Crystal	Space group	Theory	Volume per atom [Å3/atom]	measured
Y4HfTiIr2Si4	I-42m	r2SCAN	19.8	-
Ba3SrNb2O9	P-3m1	r2SCAN	15.7	Ba3SrNb2O9 (P63/mmc): volume 16.33 Å³/atom (diffraction)
La2In2Zn2TeSe5	Pm	MACE-MPA-0 (machine-learned potential)	32.2	-
YSc3Ge8	C222	HSE06	20.2	-
ZrTaIr2	P4/mmm	PBEsol	16.5	-
PuS	Fm-3m	r2SCAN	22.6	volume 21.21 Å³/atom (diffraction)
Yb2NbAsO8	I-4m2	PBEsol	13.2	-
CsRb3Cd2Pb2	Pm	HSE06	45.4	-